First-principles data

Q: What does PBE give for SrCaTa2O6 (I-42m, #121)?
A: The DOS within ~0.2 eV of EF is 0.269 states/eV per atom.

Task: estimate the PBE result for ordered CdSe0.2Te0.8 (C2/m, #12).
Answer: V/N 28 Å3/atom

Task: estimate the PET-OMat-S (machine-learned potential) result for samarium(II) telluride (SmTe) (P63/mmc, #194) (optimized from the NiAs prototype).
Answer: lowest zone-centre optic mode frequency (negative when imaginary) 94.49 cm-1

Q: What does PBEsol give for SnGe2SeTe2 (P3m1, #156) (under biaxial strain of -1.5% in the (0001) plane)?
A: The V/N is 26 Å3/atom.

Q: What does r²SCAN give for Sc8InGaAl2N12 (P-1) (-3% biaxial strain in the (001) plane) (remark: without LO-TO splitting)?
A: The ω_max(Γ) is 763 cm-1.

Task: estimate the revTPSS result for YScB2S6 (R-3, #148).
Answer: V/N 21 Å3/atom

Q: What does GFN1-xTB (tight binding) give for B2NP (Pmm2, #25) (remark: doubtful)?
A: The V/N is 12 Å3/atom.

Task: estimate the MACE-MPA-0 (machine-learned potential) result for Ti2W2RuCu3 (I4mm, #107).
Answer: modulus of rigidity (Hill average) 35.22 GPa, VRH Young's modulus 99.59 GPa, C11 295.8 GPa, C12 116.3 GPa, C13 164.6 GPa and C33 251.9 GPa

Q: What does LDA give for K6BiAs (P4/mmm, #123)?
A: The C33 is 22.76 GPa, the C44 is 18.11 GPa, the Poisson's ratio (Voigt–Reuss–Hill average) is 0.275, the vL (polycrystal) is 3.090 km s⁻¹, the isotropic aggregate VS is 1.722 km s⁻¹ and the ΘD (elastic) is 178.1 K.

Q: What does PBEsol give for zinc tin nitride (ZnSnN2) (R-3m, #166) (remark: doubtful: the cell is unstable against strain in DFT)?
A: The K0 is 186 GPa.

Q: What does LDA give for InGaP2 (P3m1)?
A: The lowest zone-centre optic mode frequency (negative when imaginary) is 59.64 cm-1.

Task: estimate the LDA result for high quartz (silicon(IV) oxide) (at a pressure of 5 GPa).
Answer: V/N 13 Å3/atom
Experimentally, SiO2 (P6222) at ambient pressure has a volume of 13.23 Å³/atom (diffraction).